Task: estimate the DD-RSH-CAM result for RnF₃ (space group P2₁/c) (with the lattice vectors of XeF₃).
Answer: calculated E_g 7.1 eV

Q: What does r2SCAN+D3(BJ) give for Sb₂Ga₂SSe₅ (space group P3̄m1)?
A: The unit-cell edge length a is 3.811 Å, the cell length c is 18.83 Å, the ρ is 5.677 g/cm³, the average nearest-neighbor distance ⟨d_NN⟩ is 2.668 Å, the minimum first-shell distance around Sb is 2.740 Å and the longest Sb–X distance (X = first-shell neighbor) is 2.866 Å.

Task: estimate the r2SCAN result for CdSiSbAs (space group I2₁2₁2₁).
Answer: harmonic average of the effective mass of holes over crystal directions 0.107 m_e

Task: estimate the r2SCAN result for In₃Ga₄BP₈ (space group P3m1).
Answer: cell volume per atom 21 A^3/atom

Q: What does PBEsol give for V₅Se₄ (space group I4/m) ((001) in-plane biaxial strain of +1.5%) (remark: doubtful: the average over energy may be far from the value at the Fermi level itself, and can even change the other way)?
A: The N(E) within ~0.2 eV of E_F is 0.692 states/eV per atom.

Task: estimate the r2SCAN result for CuCo5 (space group Cmmm) (+2.25% biaxial strain in the (100) plane, other dimensions held).
Answer: calculated E_g 0.0 eV

Task: estimate the MACE-MPA-0 (machine-learned potential) result for Ru₂FeAl (space group Fm3̄m) ((110) in-plane biaxial strain of +0.8%) (remark: not the ground state).
Answer: cell volume per atom 14 A^3/atom

Q: What does HSE06 give for Sc₂LiAgS₄ (space group Ima2) (with the lattice vectors of Sc₂LiAgSe₄)?
A: The calculated E_g^dir is 2.087 eV and the harmonic average of the effective mass of holes over crystal directions is 0.797 m_e.

Q: What does LDA give for bcc elemental iron?
A: The calculated E_g is 0.0 eV.
Measurements on Fe (Im-3m) find a band gap of 0 eV (a metal, no gap).

Task: estimate the LDA result for NaBaVF₆ (space group P312) ((0001) in-plane biaxial strain of -0.5%).
Answer: largest local spin magnetic moment μ_spin 1.709 μ_B, E_strain 0.148 meV atom⁻¹ and mean biaxial stress (tension positive) -0.315 GPa

Q: What does LDA give for DyAuPb (space group F4̄3m)?
A: The calculated E_g is 0.0 eV.

Task: estimate the PBEsol result for UCoGa5 (space group P4/mmm).
Answer: ρ 9.250 g/cm³, average nearest-neighbor distance ⟨d_NN⟩ 2.584 Å, unit-cell edge length a 4.185 Å, cell length c 6.618 Å and ⟨d_NN⟩ (Co site, 8-fold coordination) 2.451 Å
In experiments on UCoGa5 (P4/mmm), the density is 8.88 g/cm³ (HoGa5Co type, single crystal, X-ray density, X-ray diffraction) and a = 4.236, c = 6.728 Å (HoCoGa5 type, diffraction).

Task: estimate the PBEsol result for Hf₄Se (space group Pm3̄m).
Answer: ΔH_f 0.0 eV/atom

Q: What does SevenNet-0 (machine-learned potential) give for Co₂Ni₃Al₃ (space group Amm2) (external pressure of 5 GPa) (remark: doubtful: it relaxed to a cell whose proportions differ from the given one's by over 8%)?
A: The cell volume per atom is 11 A^3/atom.

Task: estimate the MS2 result for Pd₂HfGe₂ (space group I4/mmm).
Answer: N(E) within ~0.2 eV of E_F 0.502 states/eV per atom

Q: What does rVV10 give for C₄H₂₀Cl₆Ir₂O₆ (space group P1̄) (external pressure of 4 GPa)?
A: The cell volume per atom is 10 A^3/atom.

Task: estimate the EAM (force field) result for AgAuCu₄ (space group C2/m) (-0.5% uniaxial strain parallel to [010]).
Answer: cell volume per atom 14 A^3/atom

Task: estimate the PBEsol+DMFT result for TiPd₂ (space group I4/mmm) (external pressure of 20 GPa).
Answer: calculated E_g 0.0 eV

Task: estimate the HSE06 result for Hg₂Be₃Se₃Te₂ (space group Cm) (+2% strain along [010], no Poisson relaxation).
Answer: calculated E_g^dir 1.448 eV, E_strain 2.719 meV atom⁻¹ and uniaxial normal stress (compression negative) 1.823 GPa

Task: estimate the r2SCAN result for Li₂CaAg₂Sb₂ (space group R3̄m).
Answer: ΔH_f -0.6 eV/atom

Task: estimate the LDA result for InGa₄P₂N₂Sb (space group Cm) (external pressure of 7.5 GPa).
Answer: N(E) within ~0.2 eV of E_F 0.099 states/eV per atom

Task: estimate the r2SCAN result for MnAu₅ (space group C2/m).
Answer: ΔH_f -0.2 eV/atom

Task: estimate the PET-OMAD-S (machine-learned potential) result for Sr₂IrPt₃Tl₄ (space group P4̄m2) (remark: without LO-TO splitting).
Answer: highest Γ-point phonon frequency 167 cm^-1

Q: What does HSE06 give for Co₉AgCu₂ (space group P1̄) (P1̄-ordered, unlike-pair fraction 67%)?
A: The magnetic moment per atom is 1.5 μB/atom.

Task: estimate the TM result for InBi (indium monobismuthide) (space group P6̄m2) (remark: doubtful: it relaxed to a cell whose proportions differ from the given one's by over 8%).
Answer: cell volume per atom 28 A^3/atom
Measurements on InBi (P4/nmm) find a volume of 29.88 Å³/atom (diffraction).

Q: What does LDA give for NbSn₂S₅Se (space group P3m1) (-0.75% uniaxial strain parallel to [112̄0])?
A: The N(E) within ~0.2 eV of E_F is 0.278 states/eV per atom.

Task: estimate the r2SCAN result for YNi₄GaAl₂ (space group R3̄m).
Answer: ΔH_f -0.5 eV/atom

Task: estimate the MS1 result for CeNiAlSn₃ (space group Cmcm) (remark: doubtful: it includes the strain energy of another functional's geometry).
Answer: ΔH_f -0.4 eV/atom

Q: What does r2SCAN give for Pd₅AuSb₃ (space group P6₃/mcm) (external pressure of 2.5 GPa)?
A: The cell volume per atom is 18 A^3/atom.

Task: estimate the MACE-MPA-0 (machine-learned potential) result for MgNi2O3 (space group C2/m).
Answer: polycrystalline shear modulus in the Voigt-Reuss-Hill approximation 103.8 GPa, Young's modulus (Voigt–Reuss–Hill average) 259.6 GPa, max. Γ phonon freq. (computed cell) 494.4 cm^-1, energy difference ΔE with respect to the Immm ordered configuration -9.073 meV atom⁻¹, polycrystalline Poisson's ratio ν (Hill average) 0.250 and v_L (polycrystal) 7.575 km s⁻¹

Task: estimate the PET-OMat-S (machine-learned potential) result for Co3Zn2Sn (space group P-3m1).
Answer: C44 58.25 GPa, polycrystalline Poisson's ratio ν (Hill average) 0.309, v_L (polycrystal) 5.197 km s⁻¹, polycrystalline transverse sound velocity 2.733 km s⁻¹ and Θ_D (elastic) 387.2 K

Task: estimate the PBEsol result for HgCuO (space group P2₁/m).
Answer: calculated E_g 0.0 eV